formula; symmetry; case; functional; result; observed
tetragonal ordered Sc0.5Al0.5N; P4/mmm; uniaxially strained by +2% along [100]; B3LYP; calculated bandgap energy 2.24 eV; -
orthorhombic NbW2Mo2; Fmmm; (100) in-plane biaxial strain of +2%; PBEsol; "electronic DOS in a window of about ±0.2 eV centered on the Fermi energy 0.500 states/eV per atom; E(ε) − E(0) 19.31 meV atom⁻¹; ⟨σ_∥⟩ (tension positive) 9.773 GPa"; -
hexagonal ZrMoN2; P-6m2; -; PBEsol; ΔE_f -1.07 eV/atom; -
tetragonal Hf5WN6; P4/mmm; -; PBEsol; ΔE_f -1.65 eV/atom; -
ZnGeSn2N4; I-4; -0.8% biaxial strain in the (001) plane; PBEsol; out-of-plane strain ε_⊥ for the (001) orientation 1.133 %; -
cubic MnRh2O4; Fd-3m; -; PBE+U; net spin moment 0.00 μB/atom; -
kyanite (Al2SiO5); -; uniaxially strained by +3% along [001]; r²SCAN; "longest Si bond length in the first coordination shell 1.654 Å; mean ε_trans -0.666 %"; -
trigonal Y3Ti2AlO9; P-3m1; -; PBE; net spin moment 0.06 μB/atom; -
monoclinic SrSnO2; P2_1/m; -; LDA; conduction-band effective mass 0.92 mₑ; -
trigonal ordered ZnS0.5Se0.5; P3m1; (0001) in-plane biaxial strain of -1.5%; PBEsol; "unit cell dimension a 3.826 Å; lattice parameter c 25.71 Å; calculated density 4.927 g/cm^3; avg. NN distance r_NN 2.344 Å; shortest bond length from S to its first coordination sphere 2.309 Å; longest S bond length in the first coordination shell 2.336 Å"; -
cubic ZrCd3; Pm-3m; -; AM05; calculated bandgap energy 0.00 eV; -
monoclinic ZnC2Se2; Pc; at p = 8 GPa; LDA+U; cell volume per atom 13.1 A^3/atom; -
MnCl3; -; 2D slab; r²SCAN; net spin moment 0.25 μB/atom; -
Ga5AlP4As2; P3m1; -0.8% uniaxial strain along [11-20]; PBEsol; cell volume per atom 21.5 A^3/atom; -
tetragonal TiPdGe; P4/nmm; -; PET-OMat-S (machine-learned potential); cell volume per atom 16.1 A^3/atom; TiPdGe (P-62m): volume = 15.52 Å³/atom (293 K, diffraction)
monoclinic PbRu3O8; C2/m; uniaxially strained by -2% along [001]; PBEsol; "electronic DOS in a window of about ±0.4 eV centered on the Fermi energy 0.590 states/eV per atom; E(ε) − E(0) 1.384 meV atom⁻¹; uniaxial tensile stress (negative in compression) -1.858 GPa"; -